First-principles data

1. Ag2PtMg4 (R-3m): r2SCAN shear modulus μ 31.9 GPa, tensile modulus 82.8 GPa, Poisson ratio 0.30, mass density 6.35 g/cm3, bulk modulus of elasticity 67.6 GPa, universal anisotropy 0.07
2. Rb2GdGaSi4O12 (C2/c): r2SCAN volume per atom 15.4 Å3/atom [measured: volume = 15.41 Å³/atom (293 K, diffraction)]
3. C11H13CuNO6 (P2_1): r²SCAN+rVV10 calculated direct band gap 1.78 eV
4. InPd3Sr2Sb4 (P-4m2): r²SCAN+rVV10 formation enthalpy -0.73 eV per atom
5. CoEuLaH6 (F-43m): r2SCAN ε″ (interband, 3 eV) 3.3, ε″ (interband, 5 eV) 3.3
6. Np2PtRbS4 (Cmcm): r2SCAN number of 4p electrons per rubidium atom in filled states 6.0, mean energy of the filled rubidium 4p states measured from the Fermi level -11.35 eV, number of 5d electrons per platinum atom in filled states 8.9, mean energy of the filled platinum 5d states measured from the Fermi level -2.99 eV, number of 6d electrons per neptunium atom in filled states 2.1, number of 5f electrons per neptunium atom in filled states 4.1
7. Ca2Sc2CBi2 (I4/mmm): r2SCAN small-sphere absorption in water over the 400–700 nm range 11 μm²/μm³, small-sphere absorption in water over the 700–1350 nm range 4.1 μm²/μm³
8. Ni4CuZn3 (R-3m): r2SCAN average QTAIM atomic volume of Ni 11.7 Å3, average QTAIM atomic volume of Cu 11.1 Å3, average QTAIM atomic volume of Zn 10.9 Å3